First-principles data

## La2PN (P4/mmm)
PBE results
E_f: -1.2 eV atom⁻¹

## AuIrMn6 (P-6m2)
PBE results
E_f: 0.0 eV atom⁻¹

## ordered Ge0.75Sn0.25 (P-3m1)
r²SCAN+rVV10 results
E_f: 0.1 eV atom⁻¹

## ordered Ba0.5Sr0.5NbO3 (Fm-3m)
PBE results
E_f: -2.9 eV atom⁻¹

## Ag3Cu3Sn2 (Pm)
revPBE results
remark: doubtful: it includes the strain energy of another functional's geometry
E_f: 0.1 eV atom⁻¹

## AsSbSeTe2 (C2/m)
LDA results
E_f: -0.1 eV atom⁻¹

## Nb5Pt3Si8 (Pm)
LAK results
remark: doubtful: it includes the strain energy of another functional's geometry
E_f: -0.4 eV atom⁻¹

## ordered In0.8Ga0.2P0.2As0.8 (I4mm)
PET-OMAD-S (machine-learned potential) results
E_f: 0.0 eV atom⁻¹

## ordered Sc0.8Ga0.2N (R-3m)
PET-OMAD-S (machine-learned potential) results
E_f: -1.7 eV atom⁻¹

## Al3Pt (C2/m)
PBE results
remark: doubtful: it includes the strain energy of another functional's geometry
E_f: -0.5 eV atom⁻¹

## MoTaN2 (P-3m1)
PBEsol results
E_f: -0.9 eV atom⁻¹

## Nb2Bi2PbO9 (I4/mmm)
MACE-MPA-0+D3(BJ) (machine-learned potential) results
E_f: -2.1 eV atom⁻¹

## stumpflite (PtSb), initial structure: P63/mmc
WC results
remark: doubtful: it includes the strain energy of another functional's geometry
E_f: -0.4 eV atom⁻¹
lab value: formation enthalpy = -105 kJ/mol (298.15 K, direct synthesis calorimetry)

## ordered SnS0.25Se1.5Te0.25 (Pm)
PBE+D3(BJ) results
E_f: -0.3 eV atom⁻¹

## MoN (P63/mmc)
vdW-DF-cx results
remark: doubtful: it includes the strain energy of another functional's geometry
E_f: -0.8 eV atom⁻¹
lab value: MoN (phase not stated): formation enthalpy = -70 kJ/mol, or -0.363 eV/atom

## Nb2O5 (Pmmn)
PBE+D2 results
remark: doubtful: it includes the strain energy of another functional's geometry
E_f: -2.7 eV atom⁻¹
lab value: Nb2O5 (high-temperature form, P2/m): formation enthalpy = -454 kcal/mol (298 K)

## PtZrSi4 (Amm2)
r²SCAN results
remark: doubtful: it includes the strain energy of another functional's geometry
E_f: -0.2 eV atom⁻¹

## TiRuCN (P3m1)
PBE+SOC results
remark: doubtful: it includes the strain energy of another functional's geometry
E_f: -0.4 eV atom⁻¹

## ZnPdMgCa2 (Imm2)
PBEsol results
E_f: -0.4 eV atom⁻¹

## CoNdSeO6 (P-31c)
PBE+U results
E_f: -2.0 eV atom⁻¹

## vacancy-ordered double perovskite SnRb2Br6
LDA results
E_f: -1.6 eV atom⁻¹

## GeSSe (P3m1)
LDA results
E_f: -0.2 eV atom⁻¹

## OsNbLi2Se6 (R3)
LDA results
E_f: -0.5 eV atom⁻¹

## ScAlO3 (R-3c)
r²SCAN results
E_f: -3.5 eV atom⁻¹

## AlNiRhRu (F-43m)
PBEsol results
E_f: -0.3 eV atom⁻¹

## V3LaLiO8 (P3)
PBE+U results
E_f: -2.8 eV atom⁻¹

## HfCrN2 (P4/mmm)
PBE results
E_f: -1.1 eV atom⁻¹

## Zr2PbBaO6 (I-42m)
PBE results
E_f: -2.9 eV atom⁻¹

## AlTiC2 (P4/mmm)
rev-vdW-DF2 results
E_f: -0.2 eV atom⁻¹

## BiSbSeTe2 (P21/m)
PBE+D3(BJ) results
E_f: -0.2 eV atom⁻¹

## HfSSe (P-3m1), P-3m1 order with 38% unlike pairs
optB88-vdW results
E_f: -1.7 eV atom⁻¹

## NbTaCN (R3m)
PBEsol results
E_f: -1.0 eV atom⁻¹